Computed values

ordered Ge0.125Si0.875C in F-43m; r²SCAN; wavenumber of the lowest-lying optical phonon at the Brillouin zone centre (negative if imaginary): 213.2 1/cm; average lattice thermal conductivity at room temperature: 204.7 W/(m K); direction-averaged lattice contribution to the thermal conductivity at room temperature with every element isotopically pure: 262.4 W/(m K)
wurtzite BP in P6_3mc; HSE06; highest Gamma-point phonon wavenumber of the calculated cell: 839.0 1/cm
ZrNiAgAl intermetallic in P-3m1; HSE12s+SOC; calculated band gap Eg: 0.00 eV
ordered Cs0.5K1.5Se in P-4m2; PBEsol; wavenumber of the lowest-lying optical phonon at the Brillouin zone centre (negative if imaginary): 52.48 1/cm; direction-averaged optical dielectric constant: 3.471; average lattice thermal conductivity at room temperature: 0.787 W/(m K); κL (⊥ c, 300 K): 0.863 W/(m K); κL along the c axis at room temperature: 0.635 W/(m K); direction-averaged lattice contribution to the thermal conductivity at room temperature with every element isotopically pure: 0.788 W/(m K)
Pt3GeSi2 in Cm, on the lattice of Pt3PdSi2; r²SCAN; mean nearest-neighbor separation: 2.433 Å; mean bond length between the Ge site and its 4 nearest neighbours: 2.501 Å
cobalt aluminum germanide Co4Al3Ge in P4/mmm; r²SCAN; net magnetic moment μ: 0.21 μ_B/atom
ordered Ga0.25In0.75As in P-3m1, applied [1-100]–[0001] shear of +1.5%; r²SCAN; mean nearest-neighbor separation: 2.774 Å; shortest bond length from In to its first coordination sphere: 2.825 Å; first-shell In bond distance (max.): 2.890 Å
cadmium platinum hydride CdPtH6 in R-3; SevenNet-l3i5 (machine-learned potential); volume: 10.4 Å³/atom
Pt3S2Se4 in P-3m1; HSE06+D3(BJ) (remark: doubtful: it relaxed to a cell whose proportions differ from the given one's by over 8%; without LO-TO splitting); highest Γ-point phonon frequency: 347 1/cm
MgCd5S2Te4 in P3m1, at p = 6 GPa; r²SCAN (remark: without LO-TO splitting); highest Γ-point phonon frequency: 411 1/cm
CdIn2SiO6 in R3, (0001)-plane biaxial strain: +1.5%; r²SCAN (remark: without LO-TO splitting); highest Γ-point phonon frequency: 683 1/cm
cobalt boride CoB in I4_1/amd; PBEsol; volume: 7.6 Å³/atom [experimental value: CoB (Pnma): volume = 7.86 Å³/atom (diffraction)]
Hf2N in R-3m; optPBE-vdW; E_form: -1.23 eV per atom
LaAuPdIn intermetallic in R3m; PBEsol (remark: without LO-TO splitting); highest Γ-point phonon frequency: 160 1/cm
Li7O2Cl3 in I4/mmm, lattice fixed to that of Li7O2Br3; r²SCAN; ε(0): 38.6
ordered Sn0.5Si0.5C3 in P3m1; PET-OMat-S (machine-learned potential); volume: 9.4 Å³/atom
ordered Cd0.5Zn0.5S in P3m1; HISS; calculated band gap Eg: 2.83 eV
NiAu2Si in I4/mmm; HSE06; volume: 14.7 Å³/atom
Zr3HfCN3 in P4mm; r²SCAN; e-ph resistivity at room temperature (I ∥ ab): 17.25 μΩ cm; phonon resistivity ρph parallel to c at room temperature: 21.64 μΩ cm; λ: 0.720; 300 K electron mean free path: 5.151 nm
Ge2Sn4SiC in Amm2, -1.6% [100] uniaxial strain; PET-MAD-S 1.6 (machine-learned potential); volume: 24.8 Å³/atom
TaNb2Co2Mo intermetallic in Cmmm; r²SCAN; calculated band gap Eg: 0.00 eV
BaLaNi2Bi2 intermetallic in P-3m1; SevenNet-0 (machine-learned potential); wavenumber of the lowest-lying optical phonon at the Brillouin zone centre (negative if imaginary): 45.62 1/cm
Li2AcAlSe3S in Cm; HSE06; calculated min. direct gap: 3.328 eV; directionally averaged hole effective mass (harmonic mean): 0.619 m₀
ordered Cs0.5K0.5Li2As0.5P0.5 in Pmm2; LDA; E_form: -0.64 eV per atom
Ag3SO4F in P-43m, at p = 4 GPa; HSE06; wavenumber of the lowest-lying optical phonon at the Brillouin zone centre (negative if imaginary): 32.01 1/cm
AgZn2Al3 intermetallic in P2/m; LDA; average DOS within approximately ±0.4 eV of the Fermi level: 0.309 states/eV per atom
GaAl7N8 in Cmmm, +1% biaxial strain in the (001) plane; PBEsol; E(ε) − E(0): 3.336 meV atom⁻¹; average in-plane normal stress (+ tensile, − compressive): 6.396 GPa
RbYSSe in R3m; PET-OMAD-S+D3(BJ) (machine-learned potential); Hill-averaged shear modulus GH: 28.62 GPa; VRH-averaged elastic modulus E: 71.26 GPa; single-crystal elastic constant C11: 85.83 GPa; single-crystal elastic constant C12: 23.43 GPa; single-crystal elastic constant C13: 29.89 GPa; single-crystal elastic constant C33: 81.25 GPa
ordered Sn1.5Si1.5Pb in Amm2; r²SCAN (remark: without LO-TO splitting); highest Γ-point phonon frequency: 384 1/cm
HfZrSi2 in Amm2, on the lattice of HfZrGa2; WC; average DOS within approximately ±0.2 eV of the Fermi level: 0.296 states/eV per atom; average Fermi velocity: 4.285 10⁵ m/s
Zr4CN in Cmmm, (010)-plane biaxial strain: +1%; HSEsol; wavenumber of the lowest-lying optical phonon at the Brillouin zone centre (negative if imaginary): 78.70 1/cm
lead cadmium tin selenide Pb3CdSn2Se6 in Amm2; r²SCAN; average DOS within approximately ±0.4 eV of the Fermi level: 0.034 states/eV per atom